DFT results

Fe4Co4PtNi (space group Amm2), (0 1 0) slab, d_slab = 3.6 Å
functional: PET-OMat-S (machine-learned potential)
surface energy: 2.36 J/m2

MnS2, Fe substituting for Mn in a sheet, 25% Fe
functional: HSEsol
remark: doubtful: the moment doesn't fit the electron count, so bands are partly filled on this k-mesh
calculated widest gap in the density of states around E_F: 0.355 eV
calculated ε(lowest unoccupied) − ε(highest occupied): 0.355 eV
net spin magnetisation per cell: 10.52 μ_B
largest on-site spin moment: 3.396 μ_B

Mg2Sc2Cu (space group I4/mmm)
functional: PET-OMAD-S (machine-learned potential)
remark: without LO-TO splitting
maximum zone-center phonon frequency (no LO-TO splitting): 254 1/cm

NbRu5Si4 (space group P4/mmm)
functional: PET-OMAD-S (machine-learned potential)
isotropic shear modulus μ (Hill approximation): 93.81 GPa
Hill-averaged Young's modulus: 249.3 GPa
elastic stiffness coefficient c11: 407.2 GPa
elastic stiffness coefficient c12: 134.8 GPa
elastic stiffness coefficient c13: 188.1 GPa
elastic stiffness coefficient c33: 351.5 GPa

TaMo2S6 (space group Cm), 2D sheet, thickness 1 layer
functional: PBEsol
remark: doubtful: it includes the strain energy of another functional's geometry
formation energy: -1.01 eV atom⁻¹

CaPdNiAl5 (space group Imm2), neutral Ni vacancy, 32-atom cell
functional: HSE03
DOS within ~0.4 eV of E_F: 0.305 states/eV per atom

Nb5Ga2Sb (space group I4/mcm)
functional: r2SCAN
lattice parameter along the a axis: 6.802 Å
c-axis lattice parameter: 12.21 Å

Sr2Rh2GeSi (space group P4mm), substitutional potassium on the strontium site (next to 4 Rh and 4 Si), substituted fraction x = 1/8
functional: PBEsol+U
DOS within ~0.4 eV of E_F: 0.530 states/eV per atom

Cs3AuGe4 (space group Pmmn)
functional: HSE06
average volume per atom: 37.4 A^3/atom
experiment: volume 35.69 Å³/atom (diffraction)

Y4RuIr2 (space group R-3m), neutral yttrium on the ruthenium site, calculated in a cell of 28 atoms
functional: HSE06
DOS within ~0.4 eV of E_F: 0.497 states/eV per atom

BaBi4O6Br2 (space group I4/mmm)
functional: LDA
remark: doubtful
DOS within ~0.4 eV of E_F: 0.184 states/eV per atom

Ti2TaGe6 (space group C222), (0 0 1) slab, d_slab = 13.5 Å
functional: HSE06
remark: doubtful: it includes the strain energy of another functional's geometry
surface energy: 1.82 J/m2

Sn3CuO4, substitutional phosphorus on the oxygen site (next to 4 Sn) in a sheet, substituted fraction x = 1/16
functional: HSE06
remark: doubtful
workfunction: 5.07 eV

NaLuSe2 (space group R-3m), (11-20) surface, 10.0 Å film
functional: PBEsol
valence band maximum below the vacuum level: 4.73 eV

V7Co (space group I4/mmm), (100) surface, 8.2 Å film
functional: PBEsol
DOS within ~0.2 eV of E_F: 1.150 states/eV per atom

In3GaAs2Sb2 (space group Fmm2)
functional: PBEsol
remark: doubtful
calculated density: 5.622 g/cc

AuCu7Sn8 (space group P2/m), substitutional bismuth on the tin site (site 3 of 3), substituted fraction x = 1/16
functional: r²SCAN+D3(BJ)+SOC
DOS within ~0.4 eV of E_F: 0.325 states/eV per atom

SrGe2O5 (space group P-1)
functional: r2SCAN
lattice parameter along the a axis: 5.566 Å
lattice constant b: 5.632 Å
c-axis lattice parameter: 6.932 Å

PdIn6 (space group P4/mmm)
functional: HSE06
DOS within ~0.4 eV of E_F: 0.395 states/eV per atom

LaAg3Zn2 (space group P6/mmm), neutral interstitial lanthanum, 36-atom cell, chemical potentials of the pure elements
functional: r²SCAN+SOC
remark: doubtful: it includes the strain energy of another functional's geometry
E_form: 1.77 eV

TiTa3Nb2Ge3 (space group R3)
functional: optB88-vdW
calculated bandgap energy: 0.00 eV

LiSrCrF6 (space group P312), neutral interstitial chromium, calculated in a cell of 27 atoms
functional: HSE06
calculated ε(lowest unoccupied) − ε(highest occupied): 1.297 eV
net spin magnetisation per cell: 15 μ_B
largest on-site spin moment: 3.659 μ_B

RbLi2F3 (space group Immm), (1 0 0) slab, d_slab = 7.7 Å
functional: r²SCAN+SOC
valence band maximum below the vacuum level: 7.19 eV

Ti8Sn (space group I4/mmm), neutral Sn-on-Ti antisite (next to 2 Sn and 10 Ti), 27-atom cell, Sn-rich
functional: r²SCAN+SOC
remark: doubtful: it includes the strain energy of another functional's geometry
E_form: -0.60 eV